r2SCANh run on rock-salt CaO (Fm-3m) finished: computed energy gap = 5.08 eV; vs measured: band gap 7.0 eV (NaCl type, approximate value)
HSE06+D3 run on CsSmGeSe4 (#19) (remark: 4f levels left out) finished: computed energy gap = 2.50 eV; vs measured: band gap 2.2 eV
r2SCANh run on CuSe3Br (#53) finished: computed energy gap = 1.90 eV; vs measured: CuSe3Br (phase not stated): optical gap 2.0 eV (single crystal, 298 K, approximate value, spectral reflectance)
HSE06 run on rock-salt LiCl (Fm-3m) finished: computed energy gap = 7.78 eV; vs measured: band gap 9.33 eV
PBE run on EuMg2Sb2 (#164) finished: computed energy gap = 0.00 eV
LC-ωPBE run on CsCdInTe3 (C2/c), on the r2SCAN+rVV10 structure finished: computed energy gap = 6.52 eV; vs measured: band gap 1.78 eV (direct)
r2SCAN run on ordered Ba0.6Sr0.4TiO3 (#12) finished: computed energy gap = 2.16 eV; vs measured: Ba0.6Sr0.4TiO3 (alloy, Pm-3m): optical gap 3.1 eV (ceramic, UV-vis absorption)
r2SCANh run on RbY(TeO3)2 (Pnma), on the r2SCAN structure finished: computed energy gap = 4.19 eV
PBE run on cotunnite (PbCl2) finished: computed energy gap = 3.74 eV; vs measured: band gap 4.86 eV (orthorhombic, 5 K, from n=1 and n=2 excitons, assumed hydrogenic, exciton series)
HSE06 run on KSi2P3 (#15) finished: computed energy gap = 1.72 eV
HISS run on rutile CrO2, DFT+U geometry obtained with the r2SCAN functional finished: computed energy gap = 0.78 eV
DD-r2SCANH run on Tm2S3 (#206), at the r²SCAN equilibrium geometry (remark: 4f levels left out) finished: computed energy gap = 3.72 eV; vs measured: Tm2S3 (cubic): band gap 2.43 eV
HSE06 with spin-orbit coupling run on IrSe2 (#62), at the r²SCAN equilibrium geometry finished: computed energy gap = 0.66 eV; vs measured: optical gap 1.0 eV (orthorhombic, polycrystal, p-type, approximate value)
HSE06+D3 run on NdTe2 (#129) (remark: 4f levels left out) finished: computed energy gap = 0.00 eV; vs measured: band gap 0.48 eV
B3LYP run on delta-Y2S3 (P21/m), on the r2SCAN structure finished: computed energy gap = 2.85 eV; vs measured: band gap 2.58 eV (monoclinic)
r2SCAN+rVV10 run on ReCl3 (#166) finished: computed energy gap = 1.01 eV
HSE06+D3 run on LiCrGe2O6 (#14) finished: computed energy gap = 4.96 eV
B3LYP run on Cd2SiO4 (#70) finished: computed energy gap = 3.43 eV
PBE0 run on Ba2CuTeO6 (#12) finished: computed energy gap = 4.30 eV
r2SCAN+D4 run on ZnBr2 (#142) finished: computed energy gap = 3.85 eV
DD-RSH-CAM with spin-orbit coupling run on KCu4AsS4 (#4), at the r²SCAN equilibrium geometry finished: computed energy gap = 2.78 eV
vdW-DF-cx run on KOH (#14) finished: computed energy gap = 4.04 eV
revPBE+D3 run on Cs2HfF6 (#164) finished: computed energy gap = 7.38 eV
HSE06, corrected for spin-orbit coupling run on CsCl-type CsAu (#221) finished: computed energy gap = 1.26 eV; vs measured: optical gap 2.5 eV (strong excitonic absorption threshold, weaker absorption at lower energies, optical absorption)
HSE06+D3 run on CuAs2O4 (P42/mbc) finished: computed energy gap = 3.55 eV
HSE06+D3 run on BiCdO2Cl (P21/m) finished: computed energy gap = 4.19 eV
PBE+U run on DyNiSb (F-43m) (remark: 4f levels left out) finished: computed energy gap = 0.00 eV; vs measured: band gap 0.13 eV (quoted experiment)
revTPSS run on NdFeO3 (#62) (remark: 4f levels left out) finished: computed energy gap = 0.91 eV; vs measured: optical gap 2.06 eV (orthorhombic)
GLLB-SC run on tetragonal BiOBr, structure from r2SCAN with the rVV10 vdW correction finished: computed energy gap = 3.95 eV; vs measured: band gap 2.79 eV (tetragonal layered BiOBr, powder, UV-visible diffuse reflectance)
G0W0@PBE run on CaI2 (#164), structure from r2SCAN with the rVV10 vdW correction finished: computed energy gap = 5.83 eV; vs measured: band gap 6.0 eV
r2SCANh run on celestine (SrSO4) (Pnma) finished: computed energy gap = 7.97 eV
HSE06 run on SmBiW2O9 (#62), at the r²SCAN equilibrium geometry (remark: 4f levels left out) finished: computed energy gap = 4.39 eV